Calculated properties

| compound | symmetry | case | expt. | functional | volume per atom [Å3/atom] |
|---|---|---|---|---|---|
| Ge6 Ta2 W1 | C222, #21 | - | - | DFT (LDA) | 15.2 |
| zinc blende GaN | - | at a pressure of 6 GPa | GaN (P63mc) at ambient pressure: volume 11.52 Å³/atom (diffraction) | GFN1-xTB (tight binding) | 12.2 |
| HfZrTiSiO8 | I-4m2 | +1.6% biaxial strain in the (001) plane | - | DFT-PBE | 12.0 |
| Bi1 La1 O6 Sc2 | I-42m, #121 | - | - | MACE-MPA-0 (machine-learned potential) | 13.4 |
| Al3 As1 P2 | P3m1, #156 | ε_[0001] = +1%, uniaxial | - | GFN1-xTB (tight binding) | 21.6 |
| Ru2 W1 | P-3m1, #164 | - | - | DFT-PBE | 14.9 |
| ordered CoGe0.25Si0.75 | R3, #146 | ε_biax = -1.2% in the (10-10) plane | - | MACE-MPA-0 (machine-learned potential) | 11.0 |
| Li | Im-3m | - | volume 21.05 Å³/atom (20 K, diffraction) | DFT-PBEsol | 20.1 |
| Fe3NiB2 | Cmcm | -2% biaxial strain in the (001) plane | - | DFT-PBEsol | 8.4 |
| Mg4 Mn1 Ni1 | P6222, #180 | - | - | DFT-PBE | 18.5 |
| In2ZrN2S2 | P-6m2 | - | - | DFT-PBE | 18.2 |
| GdOs2Si2 | I4/mmm | - | - | PET-OMat-S (machine-learned potential) | 17.1 |